Calculated properties

Within r2SCAN+rVV10, a (110)-oriented triclinic CaZrGeO$_{5}$ surface (P$\bar{1}$) is found to have an EA (semi-local DFT) of 2.85 eV and an E$_{vac}$ − E$_{VBM}$ (semilocal DFT) of 7.37 eV.
rhombohedral MgMnTi$_{2}$O$_{6}$ (R3) was studied in r2SCAN+U+rVV10, where its magnetic moment equals 0.00 μB per atom.
monoclinic Ho$_{2}$Pt$_{9}$Ge$_{3}$ (C2/c) was studied in r²SCAN (remark: 4f levels left out), where its theoretical electronic band gap equals 0.00 eV.
trigonal SrGaAs (P3m1) was studied in r²SCAN, where its mass per unit volume equals 4.94 g/cm³, its decomposition energy ΔE$_{d}$ (compound minus competing phases) equals 136 meV atom⁻¹ and its crystal binding energy relative to isolated atoms equals 3.34 eV/atom.
orthorhombic ZrNi$_{5}$B$_{2}$ (Immm) was studied in r²SCAN, where its modulus of rigidity (G) equals 115 GPa and its elastic modulus (E) equals 297 GPa.
trigonal Ca$_{2}$MgO$_{3}$ (P$\bar{3}$m1) was studied in r2SCAN+U ΔSCF, scaled to measurement, where its predicted lowest Ce³⁺ 4f → 5d excitation energy equals 2.41 eV.
triclinic RbSbSe$_{2}$ (P$\bar{1}$) was studied in r²SCAN, where its magnetic moment equals 0.00 μB per atom.
Within r²SCAN, a (101)-oriented orthorhombic BaZrTe$_{3}$ surface (Pnma) (remark: may be polar) is found to have a γ$_{surf}$ of 0.50 J/m^2.
Within r2SCAN+U, orthorhombic ZnV$_{3}$O$_{7}$ (Pnma) is found to have a mass per unit volume of 4.09 g/cm³ and a decomposition energy ΔE$_{d}$ (compound minus competing phases) of 40 meV atom⁻¹.
Zn16PO15 (Cm) was studied in B3LYP, where its largest site-resolved magnetic moment equals 0.30 μ_B, its magnetisation μ$_{0M}$ equals 0.00 T and its E(lowest non-FM order) − E(FM) equals -1 meV per magnetic atom.
BaGd2NiO5 (Immm) was studied in r2SCAN+U, where its average volume per atom equals 14.1 Å³/atom. In experiments on it, the volume is 14.07 Å³/atom (diffraction).
trigonal Ge$_{2}$Te$_{3}$ (P$\bar{3}$1m) (temperature: 300) was studied in Boltzmann equation in r2SCAN+rVV10 (remark: without scattering by electrons), where its lattice contribution to the thermal conductivity along the least conducting axis at 300 K, calculated by solving the BTE with the r²SCAN functional equals 0.95 W/(m K) and its lattice thermal conductivity anisotropy ratio κ$_{max}$/κ$_{min}$ at 300 K (BTE, r2SCAN) equals 2.52.